Crystal & Space group & System & Theory & Remark & Result & measured \\
\hline
Ni$_{2}$GeSi & P2$_{1}$/m & +1.6% biaxial strain in the (100) plane & r2SCAN & - & density of states within about 0.2 eV of the Fermi level 0.288 states/eV per atom & - \\
AlTaSe$_{4}$ & P$\bar{6}$m2 & - & rev-vdW-DF2 & - & density of states within about 0.2 eV of the Fermi level 0.901 states/eV per atom & - \\
Ba2Ru2N3F3 & Fmm2 & -1.6% uniaxial strain along [100] & LDA & - & density of states within about 0.2 eV of the Fermi level 0.186 states/eV per atom & - \\
Li$_{2}$BaGa$_{2}$ & I4/mmm & - & RPBE & - & density of states within about 0.2 eV of the Fermi level 0.395 states/eV per atom & - \\
Nb$_{4}$TiCN$_{4}$ & R3m & at 7.5 GPa & PBE & - & density of states within about 0.2 eV of the Fermi level 0.443 states/eV per atom & - \\
ScAuGa & P63mc & +0.8% biaxial strain in the (0001) plane & PBE & - & density of states within about 0.2 eV of the Fermi level 0.697 states/eV per atom; energy relative to the unstrained cell 1.501 meV/atom; mean in-plane stress, positive in tension 1.583 GPa & - \\
Cd4Se3S & Pm-3m & +1% biaxial strain in the (001) plane & PBEsol & doubtful & density of states within about 0.2 eV of the Fermi level 0.157 states/eV per atom & - \\
HfTiN$_{2}$ & P$\bar{6}$m2 & +2.25% shear strain between [11-20] and [1-100] & PBEsol & - & density of states within about 0.2 eV of the Fermi level 0.273 states/eV per atom; energy relative to the unstrained cell 3.125 meV/atom; shear stress 4.317 GPa & - \\
D022 titanium trialuminide & - & - & PW91 & - & density of states within about 0.2 eV of the Fermi level 0.447 states/eV per atom; mean Fermi velocity 4.547 10⁵ m/s & - \\
ReWS$_{4}$ & P$\bar{6}$m2 & - & PBE+D3(BJ) & - & density of states within about 0.2 eV of the Fermi level 0.598 states/eV per atom & - \\
WRe$_{2}$S$_{6}$ & - & free-standing 2D crystal & PBEsol & - & density of states within about 0.2 eV of the Fermi level 0.817 states/eV per atom & - \\
MnGa$_{2}$SiO$_{6}$ & P$\bar{6}$m2 & at 9 GPa & TPSS & - & density of states within about 0.2 eV of the Fermi level 0.197 states/eV per atom; spin polarisation near the Fermi level -3.12 %; largest spin moment on one atom 3.864 μB & - \\
PdAuSn8 & C222 & - & LDA & - & density of states within about 0.2 eV of the Fermi level 0.446 states/eV per atom & - \\
Hf$_{4}$VN$_{5}$ & R$\bar{3}$m & on the lattice of Ti4VN5 & PBEsol & - & density of states within about 0.2 eV of the Fermi level 0.324 states/eV per atom & - \\
NiFe & Pm$\bar{3}$m & at 7.5 GPa & PBE & - & density of states within about 0.2 eV of the Fermi level 1.525 states/eV per atom; spin polarisation near the Fermi level -81.20 %; largest spin moment on one atom 2.725 μB & NiFe (alloy, Fm-3m) at ambient pressure: ordered moment = 2.6 μB (for Fe, neutron diffuse scattering) \\
bcc iron & Im$\bar{3}$m & started as Fmmm & LDA & - & density of states within about 0.2 eV of the Fermi level 0.975 states/eV per atom; mean Fermi velocity 3.993 10⁵ m/s; spin polarisation near the Fermi level 44.52 %; largest spin moment on one atom 2.202 μB & ordered moment = 2.2 μB (for Fe, by neutron scattering) \\
Au$_{2}$Ga & P6$_{3}$/mmc & - & LDA & - & density of states within about 0.2 eV of the Fermi level 0.316 states/eV per atom & - \\
YNbCoAu & Amm2 & -0.75% uniaxial strain along [001] & LDA & - & density of states within about 0.2 eV of the Fermi level 0.536 states/eV per atom; mean Fermi velocity 3.414 10⁵ m/s & - \\
4H-elemental silver & - & started as P63/mmc & revPBE & - & density of states within about 0.2 eV of the Fermi level 0.284 states/eV per atom; energy relative to the fcc structure 3.09 meV/atom & - \\
MoC (molybdenum monocarbide) & Fm$\bar{3}$m & on the lattice of VC & PBE & - & density of states within about 0.2 eV of the Fermi level 0.525 states/eV per atom & - \\
TaSi$_{3}$C$_{2}$Ge$_{2}$ & P3m1 & - & LDA & - & density of states within about 0.2 eV of the Fermi level 0.224 states/eV per atom & - \\
NiFe7N2 & P4/mmm & - & vdW-DF-cx & - & density of states within about 0.2 eV of the Fermi level 1.016 states/eV per atom; spin polarisation near the Fermi level -45.88 %; largest spin moment on one atom 2.912 μB & - \\
AuCu3-type ScIn$_{3}$ & - & - & r2SCAN & - & density of states within about 0.2 eV of the Fermi level 0.486 states/eV per atom & - \\
AlCu & P4/mmm & +1.5% biaxial strain in the (001) plane & r2SCAN & - & density of states within about 0.2 eV of the Fermi level 0.287 states/eV per atom; mean Fermi velocity 9.182 10⁵ m/s; mean in-plane stress, positive in tension 1.637 GPa & - \\